Zn6SeTe5 (space group No. 6), neutral Zn-site vacancy (site 1 of 6), 24-atom cell | DFT-r2SCAN | avg. 1NN radial relaxation around the defect (+ outward, − inward) -0.069 Å | displacement d_max of the most displaced host atom 0.155 Å
Nb8W2Mo (space group No. 12) | DFT-r2SCAN | calculated VBM–CBM gap 0.00 eV
Ba2Rh (space group No. 136), neutral native Ba interstitial, 24-atom cell, Ba-rich | DFT-HSE06 (remark: doubtful: it includes the strain energy of another functional's geometry) | E_form 0.82 eV
alpha-Li3Sb, neutral Li-site vacancy (9-fold site), under +2.4% of biaxial strain in the (0001) plane, 24-atom cell | WC | calculated maximum bandgap in the neighbourhood of the Fermi energy 0.451 eV | calculated energy gap between occupied and unoccupied states 0.000 eV [experiment: undoped Li3Sb (α, Na3As type, P63/mmc): band gap = 1.0 eV (thermal gap, approximate)]
Cd4ZnSSe4 (space group R3m), (11-20) surface, 8.4 Å film | DFT-r2SCAN | electron affinity 4.13 eV
Sr2BaCd3Pb2Te8 (space group No. 12) | DFT-r2SCAN (remark: doubtful: the cell and its end members may not have kept one structure) | energy of mixing ΔE_mix (reference states: SrBa2PbTe4 and SrCd2PbTe4, both in space group P2/m) 43.65 meV per atom
La6Sn3O2 (space group I4/mmm), (101) surface, 9.5 Å film | WC | density of states within about 0.2 eV of the Fermi energy 0.812 states/eV per atom
TiWCo4 (space group No. 187), substitutional Sc impurity at the Ti site, 1 in 6 | DFT-r2SCAN | density of states within about 0.4 eV of the Fermi energy 1.113 states/eV per atom | spin polarization around the Fermi energy -28.91 % | net spin magnetic moment per cell 40.38 μB | highest spin magnetic moment among all atomic sites 1.779 μB
D1a MoNi4 | SevenNet-l3i5 (machine-learned potential) | average volume per atom 11.7 Å³ per atom [experiment: volume = 11.66 Å³/atom (diffraction)]
La3NbO7 (space group Cmcm), neutral Nb vacancy, 44-atom cell | DFT-PBEsol (remark: doubtful: the moment doesn't fit the electron count, so bands are partly filled on this k-mesh) | net spin magnetic moment per cell 4.819 μB | highest spin magnetic moment among all atomic sites 0.604 μB
ZrTiSn(100) surface (space group No. 129), 9.9 Å film | v2-sregTM | electron work function 4.00 eV
Ga3AlPAs3 (space group P3m1) | HISS+SOC | calculated VBM–CBM gap 1.87 eV
Ti4In2CO (space group P-3m1), B substituting for C, 1 in 4 | DFT-PBEsol | density of states within about 0.4 eV of the Fermi energy 0.585 states/eV per atom
CuMoO4-III(001) surface, 17.4 Å film | DFT-PBEsol (remark: not the ground state; doubtful: two programs disagree under PBEsol) | highest spin magnetic moment among all atomic sites 0.523 μB
Rb2KAs(11-20) surface (space group No. 194), 14.6 Å film | DFT-PBEsol | electron work function 2.45 eV
Mg2Sc3Ni3 (space group No. 193), neutral Sc-on-Mg antisite defect, 32-atom cell | DFT-r2SCAN | density of states within about 0.4 eV of the Fermi energy 0.785 states/eV per atom
Ni5Al(10-10) surface (space group No. 189), 3.7 Å film | DFT-PBEsol | net magnetization 0.40 Bohr magnetons per atom
HfZr3VN5(110) surface (space group No. 107), 6.7 Å film | DFT-r2SCAN (remark: not the ground state) | electron work function 2.30 eV
Mg3WO6(010) surface (space group No. 14), 10.6 Å film | DFT-r2SCAN | ionization potential 6.02 eV
Ba2AuO4 (space group I4/mmm), (001) surface, 6.4 Å film | optPBE-vdW | density of states within about 0.2 eV of the Fermi energy 0.271 states/eV per atom
TiMo3C2N2 (space group No. 156), substitutional P impurity at the C site (next to 3 Mo and 3 Ti), 1 in 8 | DFT-PBEsol | energy of substitution 0.10 eV
NbRhAu(110) surface (space group No. 107), 11.9 Å film | HISS (remark: doubtful: it includes the strain energy of another functional's geometry) | surface energy per unit area 1.75 J/m^2
GaTaO4 (space group No. 109) | DFT-r2SCAN | effective mass of electrons 0.91 m_e
SrY2F8(001) surface (space group No. 5), 10.3 Å film | DFT (LDA) | electron affinity 2.04 eV
BeCu2SiSe4 (space group No. 121), substitutional As impurity at the Se site, 5% As | DFT-r2SCAN | lattice constant a 5.301 Å | lattice parameter c 11.22 Å | average bond length at the dopant site (4 nearest neighbors) 2.298 Å | change in average atomic volume -0.003 %
TiPdP(001) surface (space group No. 62), 14.6 Å film | DFT-PBEsol | density of states within about 0.2 eV of the Fermi energy 0.892 states/eV per atom
In5AlSb6 (space group No. 115), neutral Sb-on-In antisite defect (site 2 of 3), 24-atom cell, from the pure elements | r2SCAN+SOC (remark: doubtful: it includes the strain energy of another functional's geometry) | E_form 1.83 eV
SrZn2GeSi (space group No. 107), neutral Si-site vacancy, 25-atom cell | DFT-HSE06 | density of states within about 0.4 eV of the Fermi energy 0.182 states/eV per atom
TaNb2C2 (space group No. 166), substitutional Sc impurity at the Nb site, 1 in 14 | DFT-r2SCAN | lattice constant a 3.162 Å | lattice parameter c 22.47 Å | average bond length at the dopant site (3 nearest neighbors) 2.245 Å | change in average atomic volume 0.612 %
NaFeH3 (space group No. 194), substitutional Li impurity at the Fe site, 1 in 6 | DFT-PBEsol | density of states within about 0.4 eV of the Fermi energy 0.272 states/eV per atom | spin polarization around the Fermi energy -83.55 % | net spin magnetic moment per cell 9 μB | highest spin magnetic moment among all atomic sites 2.691 μB
NbSnTe3Se (space group No. 6) | LAK | density of states within about 0.4 eV of the Fermi energy 0.365 states/eV per atom
BaAu2O2 (space group Fddd), Sr substituting for Ba, 1 in 6 | LMBJ | calculated maximum bandgap in the neighbourhood of the Fermi energy 2.237 eV | calculated energy gap between occupied and unoccupied states 2.237 eV